compound; symmetry; system; functional; volume per atom [Å³/atom]; experiment
La2WO6; I-42m; -; PBE; 16.9; La2WO6 (Pmn21): volume 15.04 Å³/atom (298 K, diffraction)
WNbS2Se2; Pm; -0.75% [010] uniaxial strain; PBE+D3(BJ); 19.2; -
germanium (Ge); -; -; rVV10; 25.0; volume 22.63 Å³/atom (298 K, diffraction)
Ag6TeSe5; P3m1; -; PBEsol; 24.9; -
MnZnSeTe; R-3m; (10-10)-layered antiferromagnetic order; LDA; 19.2; -
ordered Sn0.2Ge0.1Si0.7; R3m; (0001) in-plane biaxial strain of +1.5%; r2SCAN; 23.6; -
Al6CuRh2NiCo2; Pmm2; -; MACE-MPA-0 (machine-learned potential); 12.6; -
cubic strontium titanate; -; (001) in-plane biaxial strain of +0.8%; SevenNet-l3i5 (machine-learned potential); 12.4; unstrained SrTiO3 (Pm-3m): volume 11.91 Å³/atom (diffraction)
MnCoTe2; P-3m1; -; PET-OMat-S (machine-learned potential); 19.9; -
CrNiSb; F-43m; -; PET-OMat-S (machine-learned potential); 16.8; -
ordered TiSi0.5Ge0.5; Pmmm; -; MACE-MPA-0 (machine-learned potential); 15.5; -
cubic antiperovskite SnCa3O; -; -; AM05; 21.9; volume 22.59 Å³/atom (diffraction)
TiLa2MgO6; P21/c; +2% [100] uniaxial strain; PBE; 12.6; unstrained TiLa2MgO6 (P21/c): volume 12.10 Å³/atom (diffraction)
Au4Cu5Sn3; P3m1; -; LDA; 15.9; -
Nb3AsP2; C2; -; r2SCAN; 16.5; -
Cd6S3Se2Te; P3m1; -; Stillinger-Weber (force field); 27.1; -
Y2TiN2O2; P-6m2; at 2.5 GPa; PBE; 13.3; -
TaNbRu5Pt; Pmm2; -; PBE; 14.9; -
Hf4TiN5; C2/m; -; SCAN; 11.1; -
CuAgO; Cmcm; -; PBEsol; 13.2; -
Zn2CdMg3O6; Cm; (001) in-plane biaxial strain of +1%; PBE; 13.1; -
Au3Ni5; I4/mmm; -; EAM (force field); 13.3; -
NbTaK2O6; Amm2; -; PBEsol; 12.7; -
In2YN3; Immm; -; PBEsol; 13.2; -
TaVO5; Cmmm; at 4.5 GPa; CHGNet 0.3.0 (machine-learned potential); 17.0; TaVO5 (Pnma) at ambient pressure: volume 16.19 Å³/atom (diffraction)
Sc3Co2Ge3; Cmcm; -1% biaxial strain in the (001) plane; MACE-MPA-0 (machine-learned potential); 16.2; unstrained Sc3Co2Ge3 (Cmcm): volume 16.76 Å³/atom (diffraction)
GaAlAsP; Pmm2; -; r2SCAN+rVV10; 21.4; -
ZrGe2SiO8; Pmmm; -; PBE; 10.3; -
Co3Fe5; C2/m; -; PBEsol; 11.0; -
YCuCs2Br6; Fm-3m; -; PBE+SOC; 34.0; -
ordered Al0.4Sc0.6N; R-3m; -; PBEsol; 10.0; -
AgPt3; Cmmm; -; PBEsol; 15.3; AgPt3 (Pm-3m): volume 14.83 Å³/atom (diffraction)